First-principles data

Ti4Ni2O (Fd-3m) | r2SCAN meta-GGA | modulus of elasticity in shear: 100 GPa | Young's modulus of elasticity: 251 GPa; vs observed: Ti4Ni2O (phase not stated): Young's modulus 261.9 GPa (reaction phase in brazed joint, nanoindentation)
TiNb₅C₆ (C2/m) | r2SCAN meta-GGA | net magnetic moment μ: 0.00 μB per atom
Y₂Co₃Al₉(310) slab (Cmcm), no spin | r2SCAN meta-GGA | surface energy σ: 1.70 J m⁻²
Mg₂ZnTe₃ (Cc) | GW (G0W0 from HSE06) | calculated VBM–CBM gap: 3.63 eV
Ag₃PS₄ (Cm), no spin | HSE06 hybrid DFT | calculated smallest direct band-gap energy E_g,dir: 2.45 eV | mass per unit volume: 4.56 g/cm³; vs observed: Ag3PS4 (Pmn21): optical gap 2.43 eV (at room temperature, by diffuse reflectance)
Cd2ZnTe3 (Cc) | r2SCAN+rVV10 | net magnetic moment μ: 0.00 μB per atom
Nb3P (I-4) | r2SCAN+DMFT at 600 K with a fixed double counting | relative DMFT spectral weight of the magnetic ions at the poorer gap edge (taken as 0 for no gap or a gap set by a wide band): 0.00 %
Mg₂RuGa₃ (P6₃/mmc) | r2SCAN meta-GGA | net magnetic moment μ: 0.08 μB per atom
HgGa₂Se₃ (Pmma) | r2SCAN meta-GGA | net magnetic moment μ: 0.00 μB per atom
Li₃TlCl₆ (R3) | r2SCAN meta-GGA | mass per unit volume: 3.42 g/cm³ | signed distance to the hull of all other phases (positive above): 11 meV per atom | E_coh per atom: 3.04 eV/atom
anti-Ruddlesden-Popper Ba₄Sb₂O | r2SCAN+rVV10 | modulus of elasticity in shear: 23 GPa | Young's modulus of elasticity: 58 GPa
NdFe₂Al (Pmma) | r2SCAN meta-GGA (remark: 4f moments left out; the magnetic order is undecided) | net magnetic moment μ: 1.04 μB per atom
NbMo₅(201) slab (Cmmm) | r2SCAN meta-GGA | surface energy σ: 3.29 J m⁻²
AgAlGeSe4 (I-4) | r2SCAN meta-GGA | net magnetic moment μ: 0.00 μB per atom
SrLaFeO₄(110) slab (I4mm) | r2SCAN+U | surface energy σ: 1.08 J m⁻²
NdFeAl₄ (Pmma), no spin | r2SCAN meta-GGA | compression modulus: 96 GPa
KIrO3 (Pm-3m) | r2SCAN meta-GGA | max. atomic moment: 0.78 μ_B | saturation magnetisation μ_0M_s: 0.38 T | absolute value of the spin polarization at E_F: 1 % | energy by which FM order is favored over the best competing order: 6 meV per magnetic atom
rutile NiF₂ | r2SCAN+U | E_form: -2.31 eV/atom; vs observed: formation enthalpy -657 kJ/mol, or -2.27 eV/atom (tetragonal, 298 K)
V₂OsC(202̄1) slab (P6₃/mmc) | r2SCAN meta-GGA | surface energy σ: 2.83 J m⁻²
Th₄Ge₃N₂ (C2/m) | the RPA on the volume (on r2SCAN's orbitals) | equilibrium volume V_0 within the random phase approximation (RPA): 23.63 A^3/atom
LaCu3Cr4O12 (Im-3) | r2SCAN+U, quasi-harmonic to first order | r2SCAN+U mean linear CTE at 300 K: 6.0 ppm/°C | mean α_L (r²SCAN+U, 300–1000 K): 7.6 ppm/°C | r2SCAN+U Grüneisen parameter γ at 300 K: 1.24 | isochoric thermal pressure coefficient γ_V at 300 K from r2SCAN with a Hubbard U correction: 3.88 MPa/K
ScMg₂Al (Pmmm) | the RPA on the bulk modulus (on r2SCAN's orbitals) | bulk modulus in the random-phase approximation: 58.8 GPa
CaMn₂Ge₂ (I4/mmm) | r2SCAN meta-GGA | net magnetic moment μ: 0.00 μB per atom
ZnTe | r2SCAN meta-GGA | mass per unit volume: 5.61 g/cm³ | signed distance to the hull of all other phases (positive above): -402 meV per atom | E_coh per atom: 2.44 eV/atom; vs observed: density 5.65 g/cm³, cohesive energy 2.4 eV per atom
Ag2SnTeSe2 (Cmc21) | r2SCAN+rVV10 | mass per unit volume: 5.87 g/cm³ | signed distance to the hull of all other phases (positive above): 59 meV per atom | E_coh per atom: 3.13 eV/atom
Sc₃ZnC (Imma) | r2SCAN meta-GGA | mass per unit volume: 3.94 g/cm³ | signed distance to the hull of all other phases (positive above): -17 meV per atom | E_coh per atom: 4.76 eV/atom | total density of states (TDOS) at E_F: 0.85 per eV per atom
HfV2O6 (Pbcn) | HSEsol | calculated VBM–CBM gap: 1.93 eV
Fe₂CoAl₂B₂(101) slab (Cmmm) | r2SCAN meta-GGA | surface energy σ: 2.11 J m⁻²
LiAsTeO₆ (P312) | HSE06 hybrid DFT | calculated VBM–CBM gap: 4.71 eV
Cu2Al2Se3S (C2), (20-1) surface | r2SCAN+rVV10 | surface energy σ: 0.68 J m⁻²
ZnIn₂GeN₄ (I4̄2m) | HSE06 hybrid DFT | calculated smallest direct band-gap energy E_g,dir: 1.54 eV
LaCo₂Ga₅ (Immm) | r2SCAN meta-GGA | E_form: -0.41 eV/atom